crystal  symmetry  case  measured  theory  remark  result
NbRuGe  Pnma  -  -  DFT (r2SCAN)  -  bulk elastic modulus 219 GPa
KPt$_3$Ga$_2$ (30$\bar{3}$1) surface  P6/mmm  -  -  DFT (r2SCAN)  -  specific surface energy 1.11 J/m^2
LiSc$_8$(NH)(NH$_2$)$_3$F$_{20}$  P1  -  -  DFT (r2SCAN)  -  bulk elastic modulus 34 GPa
ullmannite-type IrSbSe  -  -  -  G₀W₀@r²SCAN (with r²SCAN's spin-orbit coupling added)  -  calculated G0W0+SOC direct band gap 1.90 eV; calculated direct QP gap minus fundamental QP gap (G_0W_0, SOC included) 0.25 eV
WO$_3$  P6$_3$cm  -  WO3 (P21/c): volume 13.22 Å³/atom (diffraction)  hybrid DFT (HSE06)  -  volume 15.0 A^3/atom
TiSnO3  P21/c  -  TiSnO3 (R-3): band gap 1.82 eV (powder, diffuse reflectance)  hybrid DFT (HSE06)  -  calculated band gap 2.56 eV
Ca$_3$V$_2$O$_8$ (201) surface  C2/m  -  -  RPBE  relaxed again to an a axis 6% longer than its try's  DFT (RPBE) adsorption energy for H* 0.56 eV
Tc$_2$Si (102) surface  I4/mmm  -  -  DFT (r2SCAN)  -  work function 4.79 eV
Li2Ca2SiTe  Pmc21  -  -  r²SCAN+rVV10  -  E$_f$ -0.89 eV per atom
LaNiF$_6$  R$\bar{3}$  -  -  HSEsol  -  calculated band gap 3.27 eV
CdZnO2  P3m1  (10-10) surface  -  DFT (r2SCAN)  may be polar  specific surface energy 0.80 J/m^2
HgCd3Nb4O14  C2  (10-1) surface  -  DFT (r2SCAN)  may be polar  specific surface energy 1.72 J/m^2
Ta2SiTe4  P-1  -  -  hybrid DFT (HSE06)  -  calculated band gap 0.28 eV
Y2CoCuSn2  P21/m  -  -  DFT (r2SCAN)  -  shear modulus 52 GPa; Young's modulus 128 GPa
VCr2C2  Cmcm  -  -  DFT (r2SCAN)  -  crystallographic density D$_x$ 6.18 g/cm³; E$_{hull}$ (compound itself excluded from the hull) 79 meV per atom; density of states at the Fermi level 0.60 per eV per atom
chalcopyrite InGaSb$_2$  -  -  -  hybrid DFT (HSE06)  -  E$_f$ -0.23 eV per atom
Ta3Re  Immm  -  -  DFT-PBEsol  -  crystallographic density D$_x$ 18.12 g/cm³; E$_{hull}$ (compound itself excluded from the hull) 8 meV per atom; density of states at the Fermi level 0.69 per eV per atom
low quartz (SiO$_2$)  -  -  electronic permittivity 2.4 (α-quartz)  DFT (r2SCAN)  -  ε$_∞$ (r2SCAN) 2.38
LiAsTeO$_6$  P312  -  -  DFT (r2SCAN)  -  crystallographic density D$_x$ 5.04 g/cm³; E$_{hull}$ (compound itself excluded from the hull) -5 meV per atom; crystal binding energy relative to isolated atoms 4.01 eV per atom
GeSi7  P63mc  -  -  hybrid DFT (HSE06)  -  magnetic moment 0.00 μB/atom
Mn$_2$Fe$_5$OF$_2$  P2/m  elements: metals  -  DFT (r2SCAN)  -  lowest E$_f$ (antisite pair) -2.34 eV
Mg$_2$Al$_2$Te$_2$S$_3$  P$\bar{3}$m1  -  -  r²SCAN+rVV10  -  magnetic moment 0.00 μB/atom
Zr$_4$WC$_5$  C2/m  -  -  DFT (r2SCAN)  -  crystallographic density D$_x$ 8.17 g/cm³; E$_{hull}$ (compound itself excluded from the hull) 47 meV per atom; crystal binding energy relative to isolated atoms 7.67 eV per atom; density of states at the Fermi level 0.25 per eV per atom
Sc$_2$Ni$_2$Pd$_7$Zn$_7$  Cmmm  -  -  DFT (r2SCAN)  -  shear modulus 56 GPa; Young's modulus 150 GPa